Task: estimate the PBEsol+DMFT result for monoclinic ordered VZrS$_{2.5}$Se$_{1.5}$ [Pm].
Answer: computed energy gap 0.00 eV

Task: estimate the LDA result for orthorhombic Ca$_{3}$SiO [Imma] (+2% uniaxial strain parallel to [100]).
Answer: computed energy gap 0.00 eV
When unstrained Ca3SiO (Imma) is measured, the band gap is 0.87 eV (powder, diffuse reflectance).

Task: estimate the GW (G0W0 from r2SCAN) result for Sn4CdSe2Te3 [R3m].
Answer: computed energy gap 0.23 eV

Task: estimate the HSE12s result for delafossite InAgO$_{2}$ (shear strain of +3.38% between the [1-100] and [11-20] directions).
Answer: computed energy gap 1.81 eV
In the lab, InAgO2 (R-3m) shows an optical gap of 2.1 eV (from a Tauc plot, at an unstated temperature, by diffuse reflectance, on a powder).

Q: What does DD-r2SCANH give for orthorhombic CH$_{3}$GeNO [Pnma] (pressurized to 6 GPa)?
A: The computed energy gap is 7.98 eV.

Q: What does PBEsol give for hexagonal Co$_{6}$BSiGe [P-6] (spin-paired calculation)?
A: The computed energy gap is 0.00 eV.

Task: estimate the HSE06 result for monoclinic In$_{2}$HfBr$_{2}$I$_{4}$ [C2/m].
Answer: computed energy gap 2.80 eV

Q: What does TASK give for tetragonal ordered Mg$_{1.5}$Cd$_{0.5}$SnSe$_{3}$ [P4mm] (remark: doubtful: so small a gap may close between the k-points)?
A: The computed energy gap is 0.02 eV.

Task: estimate the HISS result for cubic xenon (Xe) [Im-3m].
Answer: computed energy gap 7.85 eV
Experiment gives Xe (Fm-3m) a band gap of 9.29 eV.

Task: estimate the GW (G0W0 from HSE06) result for tetragonal LiBGeS$_{4}$ [I-4] (ordered I-4 structure with 100% unlike-atom pairs).
Answer: computed energy gap 4.52 eV

Q: What does HSE12s give for orthorhombic TiRuSi [Pnma] (+1% uniaxial strain parallel to [010])?
A: The computed energy gap is 0.00 eV.

Q: What does HSE06 give for tetragonal Mg$_{2}$ZrRu$_{4}$Ge [P4/mmm]?
A: The computed energy gap is 0.00 eV.

Task: estimate the HSEsol result for tetragonal HfMn$_{2}$Zn$_{3}$ [P4/mmm] (lattice parameters set to HfTi$_{2}$Zn$_{3}$ values).
Answer: computed energy gap 0.00 eV

Q: What does HSE06 give for pyrite-type zinc peroxide?
A: The computed energy gap is 4.40 eV.
When ZnO2 (Pa-3) is measured, the band gap is 4.6 eV (nanostructure, optical absorption).

Q: What does PBE0 give for monoclinic BClBrI [P2$_{1}$/m] (+0.5% isotropic strain within the (010) plane)?
A: The computed energy gap is 5.24 eV.

Q: What does PBEsol give for tetragonal ScTaCo [P4/nbm] (lattice parameters set to TaNbCo values)?
A: The computed energy gap is 0.00 eV.

Q: What does HSE06 give for orthorhombic MgRuIn [Amm2]?
A: The computed energy gap is 0.00 eV.

Task: estimate the BEEF-vdW result for triclinic C$_{14}$H$_{8}$CuP$_{6}$O$_{2}$ [P-1] (pressurized to 3 GPa).
Answer: computed energy gap 0.00 eV

Q: What does PBEsol give for orthorhombic Ti$_{2}$FeCo$_{2}$ [Immm] (+2% uniaxial strain parallel to [001])?
A: The computed energy gap is 0.00 eV.

Task: estimate the WC result for Cu3SbS4 [P-43m] (-1% biaxial strain in the (110) plane).
Answer: computed energy gap 0.00 eV
Experiment gives unstrained Cu3SbS4 (famatinite, I-42m) a band gap of 0.74 eV (298 K).

Task: estimate the r2SCAN+rVV10+SOC result for ZrTeHI [R3m].
Answer: computed energy gap 1.26 eV

Task: estimate the LDA result for orthorhombic PbSnS$_{2}$ [Amm2] (-1% isotropic strain within the (001) plane).
Answer: computed energy gap 0.16 eV
Measurements on unstrained PbSnS2 (Pnma) find an optical gap of 1.05 eV.

Q: What does PBEsol give for monoclinic ordered Mg$_{0.4}$Cd$_{0.4}$Hg$_{0.2}$Te [Cm]?
A: The computed energy gap is 0.92 eV.

Task: estimate the HISS result for monoclinic Zr$_{8}$Ir$_{5}$RhMn$_{2}$ [Cm].
Answer: computed energy gap 0.00 eV

Q: What does r2SCAN give for orthorhombic TiMn$_{2}$B$_{4}$ [Immm]?
A: The computed energy gap is 0.00 eV.

Task: estimate the HSE06 result for rhombohedral AlGa$_{4}$NP$_{4}$ [R3m].
Answer: computed energy gap 0.92 eV

Task: estimate the DD-RSH-CAM result for tetragonal Ba$_{2}$GaNbO$_{6}$ [P4/mmm] (-2.4% uniaxial strain parallel to [100]).
Answer: computed energy gap 3.11 eV

Task: estimate the HSE06+D3 result for orthorhombic C$_{4}$H$_{11}$NO$_{2}$S [Pmn2$_{1}$].
Answer: computed energy gap 7.79 eV

Task: estimate the r2SCAN0 result for monoclinic Cu$_{2}$ZnIn$_{2}$Se$_{5}$ [Cm] (lattice parameters set to Cu$_{2}$CdIn$_{2}$Se$_{5}$ values).
Answer: computed energy gap 1.44 eV

Task: estimate the DD-r2SCANH result for monoclinic C$_{5}$FeO$_{5}$ [C2/c] (pressurized to 1.5 GPa).
Answer: computed energy gap 6.49 eV

Q: What does HSE06 give for tetragonal MgCo$_{2}$AsP [I4mm]?
A: The computed energy gap is 0.00 eV.

Q: What does HISS+SOC give for orthorhombic Ba$_{3}$GeAlSn$_{2}$ [Imm2]?
A: The computed energy gap is 0.00 eV.